Simulation summary

With PBE, we obtain for ordered Ta<sub>0.5</sub>Nb<sub>0.5</sub>N (P-6m2) a volume of 11 Å³/atom.
With GW (G0W0@PBE), we obtain for Cs2Se3 (Cmc21) a theoretical smallest direct gap of 1.847 eV.
With PBEsol, we obtain for Ti<sub>2</sub>PtNiSi<sub>2</sub> (Pmn2<sub>1</sub>) a formation energy of -1.0 eV/atom.
With HSE06@PBE, we obtain for ordered Hf<sub>0.5</sub>Zr<sub>0.5</sub>O<sub>2</sub> (Pc) a theoretical band gap of 5.9 eV.
With r2SCAN+rVV10, we obtain for ordered Mo<sub>0.75</sub>W<sub>0.25</sub>S<sub>2</sub> (Imm2) a density of 5.575 g/cm³, a mean distance to the nearest neighbour of 2.404 Å, a lattice constant a of 3.174 Å, a lattice constant b of 24.85 Å, a lattice constant c of 5.499 Å and a mean distance from the S site to its 3 nearest neighbours of 2.405 Å.
Calculations on Co<sub>2</sub>PdNi<sub>2</sub> (R-3m) with SevenNet-l3i5 (machine-learned potential) yield a lowest optical phonon at the zone centre (negative if imaginary) of 71.00 cm⁻¹.
With SevenNet-0 (machine-learned potential), we obtain for HfVNb2N4 (P2/m) a bulk modulus of 290 GPa.
With PET-OMAD-S (machine-learned potential), we obtain for Ga<sub>4</sub>P<sub>2</sub>SbAs (Cm) (ε<sub>biax</sub> = +2.4% in the (001) plane) an energy relative to the unstrained cell of 9.461 meV/atom and a mean in-plane stress, positive in tension of 2.714 GPa.
With vdW-DF-cx, we obtain for InGaPSb (Pmm2) (-2.4% biaxial strain in the (100) plane) an energy relative to the unstrained cell of 11.49 meV/atom and a mean in-plane stress, positive in tension of -2.779 GPa.
Calculations on a two-dimensional structure of GeIn<sub>2</sub>Te<sub>4</sub> (+0.75% in-plane biaxial strain) with WC yield a work function of 5.0 eV.
Calculations on Hf<sub>2</sub>ZrCN (R3m) (ε<sub>biax</sub> = -1.5% in the (0001) plane) with PBEsol yield a volume of 14 Å³/atom.
Calculations on Na2La2Si3O10 (I4/mmm) (-2.4% biaxial strain in the (001) plane) with B3LYP yield a theoretical band gap of 4.3 eV.
With PBEsol, we obtain for TaVO<sub>4</sub> (P-42<sub>1</sub>m) (ferromagnetic) a lattice constant a of 4.677 Å, a lattice constant c of 5.951 Å, a density of 7.548 g/cm³ and a mean distance to the nearest neighbour of 1.968 Å.
With PBEsol, we obtain for trigonal Re₂SeTe₃ (P3m1) (remark: doubtful: it includes the strain energy of another functional's geometry) a formation energy of 0.2 eV/atom.
With MACE-MPA-0+D3(BJ) (machine-learned potential), we obtain for a two-dimensional structure of In<sub>2</sub>Ga<sub>2</sub>Se<sub>3</sub>Te (+3% in-plane biaxial strain) an energy relative to the unstrained cell of 13.33 meV/atom and a mean in-plane stress, positive in tension of 1.947 N/m.
Calculations on HfTaO4 (P21/c) with LDA (remark: doubtful) yield a density of states within about 0.4 eV of the Fermi level of 0.434 states/eV per atom.
Calculations on hexagonal Li<sub>3</sub>Sb (P6<sub>3</sub>/mmc) with GW (G0W0@PBE) yield a theoretical band gap of 1.1 eV. In the lab, it shows a band gap of 1.0 eV (hexagonal, n-type photocathode).
With r2SCAN, we obtain for rock-salt ZrN (Fm-3m) (ε<sub>biax</sub> = +1% in the (001) plane) a volume of 12 Å³/atom. In experiments on unstrained ZrN (Fm-3m), the volume is 11.99 Å³/atom (diffraction).
Calculations on AlP (P-6m2) with GFN1-xTB (tight binding) yield an elastic Debye temperature of 425.0 K. Experimentally, AlP (F-43m) has a Debye temperature of 687 K (300 K).
Calculations on Pb<sub>3</sub>Sn<sub>2</sub>S<sub>2</sub>Se<sub>3</sub> (R3m) (ε<sub>biax</sub> = +1.5% in the (001) plane) with PBEsol yield a theoretical band gap of 0.0 eV.
Calculations on BaMg<sub>2</sub>Pb<sub>2</sub> (P4/nmm) (ε<sub>biax</sub> = +1.5% in the (001) plane) with AM05 yield a density of states within about 0.2 eV of the Fermi level of 0.296 states/eV per atom.
Calculations on MgTi<sub>4</sub>O<sub>8</sub> (R-3m) (ε<sub>biax</sub> = +1% in the (0001) plane) with MACE-MPA-0 (machine-learned potential) yield an energy relative to the unstrained cell of 2.200 meV/atom and a mean in-plane stress, positive in tension of 3.003 GPa.
Calculations on ε-Fe with SevenNet-0 (machine-learned potential) yield a lowest optical phonon at the zone centre (negative if imaginary) of 141.1 cm⁻¹.
Calculations on K<sub>2</sub>TaNbO<sub>6</sub> (P4/mmm) with WC (remark: doubtful) yield an electron effective mass of 0.40 m_e.